First-principles data

crystal & symmetry & case & theory & remark & calculated band gap [eV] & lab value \\
\hline
wurtzite-derived beta-copper(I) gallium oxide & - & (010) biaxial strain, ε = -2.4% & HSE06 hybrid DFT & doubtful & 1.04 & unstrained CuGaO2 (Pna21): band gap = 1.47 eV (powder, diffuse reflectance absorption edge) \\
Pb2RuBiO6 & Fm-3m & - & HSE03 & - & 0.57 & - \\
Pt2Cu2Mn & R-3m & - & GGA-PBEsol & not the ground state & 0.00 & - \\
InGaS3 & P6_1 & (0001) biaxial strain, ε = +1% & r2SCAN meta-GGA & - & 2.63 & unstrained InGaS3 (P61): band gap = 2.73 eV (imaging spectroscopic ellipsometry) \\